Calculations on Ga6P2As3Sb (P-4m2) with DFT-HSE06 yield a theoretical direct gap Eg,dir of 1.239 eV.
Calculations on trigonal SrSnF6 (P312, #149) ([11-20], [1-100] shear strain component = +1.8%) with DFT-r2SCAN (remark: without LO-TO splitting) yield a highest optical phonon frequency at Γ of 589 1/cm.
Calculations on Zn4OTe3 (P-43m) (+3% biaxial strain in the (001) plane) with DFT-PBEsol yield an average volume per atom of 23.4 Å³ per atom.
With PET-OMat-S (machine-learned potential), we obtain for tetragonal ScZr2ZnN (P4/mmm, #123) an average volume per atom of 17.4 Å³ per atom.
Calculations on Y2NiIn (P4/mmm) with rMS-RPBEl (remark: doubtful) yield a Fermi velocity averaged over the Fermi surface of 4.374 10⁵ m/s.
With r2SCAN-L, we obtain for MnZnGe (P4/nmm) (remark: not the ground state; doubtful: it includes the strain energy of another functional's geometry) an enthalpy of formation of -0.08 eV atom⁻¹.
With DFT-r2SCAN, we obtain for trigonal La2ZrN3 (P-3m1, #164) a phonon-limited in-plane resistivity ρab at 300 K of 24.25 uOhm cm, a phonon-limited resistivity along the c axis at 300 K of 27.01 uOhm cm, an EPC constant λ of 0.496 and a 300 K electron mean free path of 6.917 nm.
With DFT-r2SCAN, we obtain for orthorhombic WRuIrRh (Pmmm, #47) (keeping the WRuIrCo lattice) a density of states within about 0.2 eV of the Fermi energy of 0.396 states/eV per atom, a Fermi velocity averaged over the Fermi surface of 6.423 10⁵ m/s, a ħω_p (directional average) of 6.127 eV and a ⟨ρλ⟩ (orientational average) of 10.26 10⁻¹⁶ Ω m².
With DFT-HSE06, we obtain for triclinic BaAl2SiSe6 (P1, #1) (under biaxial strain of +1.2% in the (010) plane) a theoretical direct gap Eg,dir of 3.504 eV, a total energy per atom referenced to zero strain of 1.246 meV per atom and a mean in-plane stress (negative in compression) of 0.598 GPa.
With PET-MAD-S 1.6 (machine-learned potential), we obtain for rhombohedral In4Al3P4Bi3 (R3m, #160) a bulk modulus of 54 GPa.
With DFT (LDA), we obtain for WC-type ZrTe a lowest q = 0 optical phonon frequency ν_opt (minus sign if imaginary) of 211.2 1/cm.
Calculations on rhombohedral Ga4PAsSb2 (R3m, #160) (under 1.5 GPa pressure) with DFT-r2SCAN (remark: without LO-TO splitting) yield a highest optical phonon frequency at Γ of 361 1/cm.
Calculations on CaMg2Au2 (I4/mmm) with DFT-HSE06 (remark: without LO-TO splitting) yield a highest optical phonon frequency at Γ of 292 1/cm.
Calculations on tetragonal CdBiO2I (I4mm, #107) with DFT-PBEsol yield a median optical excitation energy of 4.916 eV.
Experimentally, GeTe (Fm-3m) has a volume of 27.27 Å³/atom (diffraction). Calculations on α-GeTe (R3m, #160) with mBEEF yield an average volume per atom of 26.3 Å³ per atom.
With DFT-HSE06, we obtain for tetragonal AuBiO4 (I-4, #82) a volumetric mass density of 7.924 g/cm³, an average nearest-neighbor distance of 1.979 Å, a lattice parameter along the a axis of 6.271 Å, a unit-cell edge length c of 5.009 Å and a mean bond length between the Bi site and its 4 nearest neighbours of 2.020 Å.